DFT results

Experimentally, AgAlS2 (I-42d) has a volume of 20.80 Å³/atom (diffraction). LDA predicts that chalcopyrite AgAlS2 (space group I-42d) has a volume of 20.1 Å³ per atom.

r2SCAN gives Au₂Ca₄SbP (space group P2/m) a volume of 24.4 Å³ per atom.

HSE06 gives CuCdOS (space group P4/nmm) (biaxially strained by -1.5% in the (100) plane) a volume of 17.5 Å³ per atom.

vdW-DF3-opt1 predicts that Mg₄CsPAs₂ (space group P4/mmm) has a volume of 25.6 Å³ per atom.

PET-MAD-S 1.6 (machine-learned potential) predicts that Pb4SnSSe4 (space group R3m) has a volume of 28.6 Å³ per atom.

PBEsol gives Ba2Cd6BiSb (space group Amm2) a volume of 28.5 Å³ per atom.

In the lab, unstrained Na3Sb (P63/mmc) shows a volume of 29.48 Å³/atom (diffraction). TPSS predicts that cubic Na₃Sb (space group Fm3̄m) (+1% uniaxial deformation along [001]) has a volume of 26.7 Å³ per atom.

HSE12s predicts that MgBaB₂O₅ (space group C2) has a volume of 13.1 Å³ per atom.

r2SCAN predicts that RhRu (space group I4₁/amd) has a volume of 13.6 Å³ per atom.

In the lab, unstrained LiO (P63/mmc) shows a volume of 8.47 Å³/atom (diffraction). r2SCAN predicts that hexagonal LiO (space group P6₃/mmc) (biaxially strained by -0.8% in the (101̄0) plane) has a volume of 7.8 Å³ per atom.

LDA gives Cu₂CaSiP (space group I4mm) a volume of 14.8 Å³ per atom.

HSE06 gives KNaN2Cl (space group C2/m) a volume of 20.7 Å³ per atom.

PBEsol gives LaMn2AlGaGe (space group P4mm) a volume of 17.9 Å³ per atom.

PET-MAD-S 1.6 (machine-learned potential) gives Y6Mg2AlIn3 (space group I4mm) a volume of 26.3 Å³ per atom.

HSE06 predicts that Cd5ZnSeS3Te2 (space group Cm) (-3% biaxial strain in the (010) plane) has a volume of 27.3 Å³ per atom.

LDA gives BiNiLa (space group F4̄3m) a volume of 23.7 Å³ per atom.

r2SCAN gives InHg₂AgSe₄ (space group I4̄2m) (biaxially strained by -2% in the (001) plane) a volume of 28.5 Å³ per atom.

r2SCAN-L gives NbTaAsP (space group Pmm2) (biaxially strained by -2% in the (001) plane) a volume of 16.5 Å³ per atom.

PET-OMAD-S (machine-learned potential) gives MgCd2ZnS4 (space group P-42m) a volume of 22.7 Å³ per atom.

r2SCAN+D3(BJ) predicts that TlLiO (space group R3̄m) has a volume of 15.0 Å³ per atom.

PBEsol gives Hf₂N₂O (space group C2/m) a volume of 13.3 Å³ per atom.

r2SCAN predicts that SnCaLa₂O₆ (space group R3̄) has a volume of 14.5 Å³ per atom.

SevenNet-0 (machine-learned potential) predicts that BeCdSSe (space group Pmn2₁) has a volume of 21.4 Å³ per atom.

r2SCAN predicts that CaO₂ (space group Cmcm) has a volume of 14.0 Å³ per atom.

N12-SX predicts that Hg₃Cd₃S₄Se₂ (space group P3m1) has a volume of 26.8 Å³ per atom.

PBEsol predicts that Zr₃HfSc (space group Cm) has a volume of 22.1 Å³ per atom.

MACE-MPA-0 (machine-learned potential) predicts that Rh7Co (space group Fm-3m) (remark: not the ground state) has a volume of 13.9 Å³ per atom.

r2SCAN+D3(BJ) predicts that AgYS₂ (space group P2/m) has a volume of 22.5 Å³ per atom.

AM05 predicts that Ru7Rh2 (space group P-31m) has a volume of 13.3 Å³ per atom.

PBEsol gives TiHfB₄ (space group P6/mmm) ((1,1) superlattice) a volume of 9.1 Å³ per atom.

PBEsol predicts that AuRuMo (space group I4mm) has a volume of 15.4 Å³ per atom.

PBEsol gives SiTe₂ (space group I4̄2d) a volume of 32.4 Å³ per atom.